Task: estimate the DFT (PBEsol) result for hexagonal La2O3 ((0001)-plane biaxial strain: +2.25%).
Answer: energy difference ΔE with respect to the unstrained lattice 10.80 meV atom⁻¹ and mean in-plane normal stress in the tension-positive convention 4.787 GPa

Q: What does PET-MAD-S 1.6+D3(BJ) (machine-learned potential) give for In4TeSe2S [P3m1, No. 156]?
A: The lowest zone-center optical phonon frequency (negative if imaginary) is 19.68 cm-1.

Q: What does GFN1-xTB (tight binding) give for hexagonal diamond Si [P63/mmc]?
A: The bulk modulus B_0 is 83 GPa.
In experiments on Si (Fd-3m), the bulk modulus is 97.9 GPa (diamond anvil XRD).

Task: estimate the PBE+D3(BJ) result for trigonal Se [P3221, No. 154] ((0001)-plane biaxial strain: -1%) (remark: doubtful: it relaxed to a cell whose proportions differ from the given one's by over 8%).
Answer: computed VBM–CBM gap 0.4 eV
In the lab, unstrained Se (P3121) shows a band gap of 1.8 eV (298 K).

Task: estimate the r²SCAN+rVV10+SOC result for trigonal Te [P3121] (at 2 GPa).
Answer: average volume per atom 32 Å³ per atom
When Te (P3121) at ambient pressure is measured, the volume is 33.94 Å³/atom (diffraction).

Task: estimate the HSE03 result for calcite-type CrBO3.
Answer: computed VBM–CBM gap 4.0 eV

Q: What does DFT (PBEsol) give for WMoSi4 [C2/m, No. 12] (+3% [001] uniaxial strain, lateral dimensions fixed)?
A: The DOS near E_F (about ±0.2 eV) is 0.098 states/eV per atom, the energy difference ΔE with respect to the unstrained lattice is 14.93 meV atom⁻¹ and the σ_uniaxial (tensile > 0) is 11.75 GPa.

Q: What does HSE06@PBE give for InAl2P3 [Cmc21, No. 36]?
A: The computed VBM–CBM gap is 2.5 eV.

Task: estimate the MACE-MPA-0 (machine-learned potential) result for Na2O [Pn-3m, No. 224] (remark: without LO-TO splitting).
Answer: highest-frequency Γ mode without LO–TO splitting 436 cm-1

Task: estimate the SevenNet-l3i5 (machine-learned potential) result for BaAg2SnS4 [I222, No. 23] ((001)-plane biaxial strain: +0.5%).
Answer: energy difference ΔE with respect to the unstrained lattice 0.203 meV atom⁻¹ and mean in-plane normal stress in the tension-positive convention 0.258 GPa

Q: What does DFT (PBEsol) give for a two-dimensional crystal of ReMoSe4?
A: The workfunction is 4.3 eV.

Q: What does LAK give for Zn2CdWO6 [Imm2]?
A: The computed smallest direct gap is 1.683 eV.